{"compound": "ordered W0.5Mo0.5O3", "space_group": "Cmm2", "system": "-1.5% uniaxial strain along [001]", "method": "DFT (PBEsol)", "volume [Å³ per atom]": 13.9}
{"compound": "Pb2CGe", "space_group": "P3m1", "method": "DFT (PBEsol)", "volume [Å³ per atom]": 24.4}
{"compound": "HfZrO4", "space_group": "P-4m2", "method": "r2SCAN meta-GGA", "volume [Å³ per atom]": 11.1}
{"compound": "Li4AsH", "space_group": "I41/a", "system": "-2.25% uniaxial strain along [001]", "method": "DFT (PBEsol)", "volume [Å³ per atom]": 14.7}
{"compound": "rock-salt ZrN", "lab value": "volume = 11.99 Å³/atom (diffraction)", "method": "DFT (PBE)", "volume [Å³ per atom]": 12.2}
{"compound": "Sr2ZrTiO6", "space_group": "P4mm", "method": "rigid-ion Morse (force field)", "remark": "doubtful", "volume [Å³ per atom]": 13.3}
{"compound": "cubic ScN", "lab value": "volume = 11.46 Å³/atom (diffraction)", "method": "r2SCAN meta-GGA", "volume [Å³ per atom]": 11.5}
{"compound": "Se3Cl2", "space_group": "P21/c", "method": "PBE+D3(BJ)", "volume [Å³ per atom]": 25.8}
{"compound": "Mg2Cd2SSeTe2", "space_group": "Pmm2", "system": "+0.5% biaxial strain in the (001) plane", "method": "PET-OMat-S (machine-learned potential)", "volume [Å³ per atom]": 30.7}
{"compound": "γ-CuBr", "space_group": "F-43m", "lab value": "volume = 23.03 Å³/atom (diffraction)", "method": "r2SCAN meta-GGA", "volume [Å³ per atom]": 22.6}
{"compound": "BaYNiF7", "space_group": "C2/c", "method": "PBE+U", "volume [Å³ per atom]": 14.6}
{"compound": "K2NiAs2", "space_group": "Cmcm", "lab value": "volume = 26.32 Å³/atom (diffraction)", "method": "PET-OMat-S (machine-learned potential)", "volume [Å³ per atom]": 27.2}